First-principles data

Calculations on Ge$_3$Si (R3m) with DFT-LDA yield an E$_f$ of 0.01 eV atom⁻¹.
Calculations on Ti$_4$AlC$_3$ (P6$_3$/mmc) with PET-OMAD-S (machine-learned potential) yield an E$_f$ of -0.86 eV atom⁻¹.
Calculations on SnAl$_6$ (C2/m) with revPBE+D3(BJ) (remark: doubtful: it includes the strain energy of another functional's geometry) yield an E$_f$ of 0.11 eV atom⁻¹.
Calculations on InAgOTe (P3m1) with r2SCAN+D3(BJ)-ATM yield an E$_f$ of -0.46 eV atom⁻¹.
Calculations on WMoSe$_2$Te$_2$ (P$\bar{6}$m2) with MACE-MPA-0+D3(BJ) (machine-learned potential) yield an E$_f$ of -0.37 eV atom⁻¹.
With DFT (PBEsol), we obtain for Sc4In3N7 (R-3m) (R-3m order with 14% unlike pairs) (remark: doubtful: it includes the strain energy of another functional's geometry) an E$_f$ of -1.12 eV atom⁻¹.
With DFT (PBEsol), we obtain for TaNbP2 (C2) an E$_f$ of -1.07 eV atom⁻¹.
With DFT-LDA, we obtain for Na$_3$RbF$_4$ (Cmmm) (remark: doubtful: it includes the strain energy of another functional's geometry) an E$_f$ of -2.78 eV atom⁻¹.
With DFT (PBE), we obtain for MnP-type NiSi (Pnma) an E$_f$ of -0.50 eV atom⁻¹. In experiments on it, the formation enthalpy is -86.3 kJ/mol.
With DFT (r2SCAN), we obtain for rocksalt NaH an E$_f$ of -0.29 eV atom⁻¹. In experiments on it, the formation enthalpy is -56 kJ/mol (298 K, calorimetry).
With DFT (PBEsol), we obtain for MgInP2C2 (Pmm2) an E$_f$ of 0.34 eV atom⁻¹.
With r2SCAN+D4, we obtain for GaBP2 (P-4m2) an E$_f$ of -0.28 eV atom⁻¹.
With DFT (PBE), we obtain for Hf$_2$Au$_3$Ga$_3$ (Amm2) (remark: doubtful: it includes the strain energy of another functional's geometry) an E$_f$ of -0.39 eV atom⁻¹.
With SevenNet-l3i5 (machine-learned potential), we obtain for paratellurite (TeO$_2$) an E$_f$ of -1.02 eV atom⁻¹. In experiments on it, the formation enthalpy is -323.6 kJ/mol (298 K).
With DFT (PBE), we obtain for ScGaO$_3$ (Cm) an E$_f$ of -2.60 eV atom⁻¹.
Calculations on Hf$_2$Ni$_2$GeSi$_3$ (Pm) with RPBE (remark: doubtful: it includes the strain energy of another functional's geometry) yield an E$_f$ of -0.32 eV atom⁻¹.
With DFT-LDA, we obtain for In2TeS (Ama2) an E$_f$ of -0.35 eV atom⁻¹.
Calculations on EuNiGa$_3$ (Pm$\bar{3}$m) with PBE+U yield an E$_f$ of -0.36 eV atom⁻¹.
Calculations on Fe$_2$Pt$_3$Ni$_3$ (Cmmm) with DFT (PBE) yield an E$_f$ of -0.18 eV atom⁻¹.
Calculations on WZrS$_4$ (I$\bar{4}$) with DFT (PBE) yield an E$_f$ of -0.59 eV atom⁻¹.
Calculations on Ga$_5$AlP$_4$As$_2$ (Cm) with DFT (r2SCAN) yield an E$_f$ of -0.53 eV atom⁻¹.
With WC, we obtain for Ca$_6$AuIn (C2/m) (remark: doubtful: it includes the strain energy of another functional's geometry) an E$_f$ of -0.29 eV atom⁻¹.
Calculations on Al$_2$CO (P$\bar{6}$m2) with DFT (PBEsol) yield an E$_f$ of -1.25 eV atom⁻¹.
Calculations on Cr2MnSb3 (P-3m1) with SevenNet-0 (machine-learned potential) yield an E$_f$ of 0.00 eV atom⁻¹.
Calculations on ZrTaTi2Ge2Si6 (C2) with DFT (PBEsol) yield an E$_f$ of -0.59 eV atom⁻¹.
With DFT (PBE), we obtain for TiVO4 (Pmc21) an E$_f$ of -2.72 eV atom⁻¹.
With PET-OMat-S (machine-learned potential), we obtain for CoPt$_3$Si$_8$ (R$\bar{3}$m) an E$_f$ of -0.43 eV atom⁻¹.
Calculations on VAlB4 (Pmmm) with MACE-MPA-0 (machine-learned potential) yield an E$_f$ of -0.37 eV atom⁻¹.
Calculations on cobalt blue (CoAl$_2$O$_4$) with WC (remark: not the ground state; doubtful: it includes the strain energy of another functional's geometry) yield an E$_f$ of -2.53 eV atom⁻¹. In experiments on it, the formation enthalpy is -2.8825 eV/atom (cubic, 298 K).
Calculations on Pt7PdGeSi7 (Pm) with PET-MAD-S 1.6 (machine-learned potential) yield an E$_f$ of -0.65 eV atom⁻¹.
With DFT (PBEsol), we obtain for CaPbZr2O6 (P4/mmm) an E$_f$ of -2.88 eV atom⁻¹.
With PBE+U, we obtain for Mg7EuRu4Fe (Imm2) an E$_f$ of 0.02 eV atom⁻¹.